DFT results

- monoclinic Al2NbO8Ta (Cm), -1% biaxial strain in the (100) plane: SevenNet-0+D3(BJ) (machine-learned potential) ΔE vs. the undeformed cell 2.336 meV per atom, mean biaxial stress (tension positive) -3.149 GPa
- monoclinic lanthanum scandium oxide (LaScO3) (P2/c): r2SCAN (remark: doubtful) harmonic mean of the directional hole effective masses 2.292 m0
- Ca2Pd2Ag (C2/c): PBEsol+SOC density of states within about 0.2 eV of the Fermi energy 0.329 states/eV per atom
- hexagonal antimony(V) chloride (SbCl5) (P63/mmc): r2SCAN+D3(BJ) mean atomic volume 31 Å³ per atom [lab value: volume 31.50 Å³/atom (diffraction)]
- Ca2MoO5 (C2), -2.25% biaxial strain in the (001) plane: SevenNet-0 (machine-learned potential) mean atomic volume 15 Å³ per atom
- rhombohedral Ba2NbO6Tl (R-3), +0.8% uniaxial strain along [0001]: MACE-MPA-0 (machine-learned potential) mean atomic volume 16 Å³ per atom
- γ-glycine (C2H5NO2), at 4 GPa: HSE06+D3 CBM effective mass 2.05 m0
- CoPt4 (I4/mmm), +1.6% biaxial strain in the (001) plane: r2SCAN-L mean atomic volume 15 Å³ per atom